Benchmark for NaTiSe4 (P21/c)

### Volume
| source | value | notes |
|---|---|---|
| DFT-r2SCAN | 24.86 Å³/atom | calculated |
| DFT (LDA) | 22.77 Å³/atom | calculated |
| r²SCAN+D3(BJ) | 23.74 Å³/atom | calculated |
| DFT-HSE06 | 25.24 Å³/atom | calculated |
| PET-MAD-S 1.6 (machine-learned potential) | 24.64 Å³/atom | calculated |
| DFT-PBEsol | 23.6 Å³/atom | calculated |
| experiment | 23.86 Å³/atom | diffraction |